Computed values

r2SCAN run on (0001) hexagonal YAuSn surface (space group P63mc, No. 186), Y-terminated, with Au beneath and, on the other side, Sn-terminated, with Au beneath finished: mean surface energy = 1.27 J/m², mean tensile surface stress averaged over directions = 0.2 N/m
HSE06 run on (110) tetragonal SrSnO3 surface (space group I4/mcm, No. 140), O-terminated, with Sn2O2 beneath, from the bulk band edges finished: ionization energy = 6.79 eV; vs expt.: SrSnO3 (Pnma): ionisation energy 7.923 eV (film, 11 nm, in situ UPS)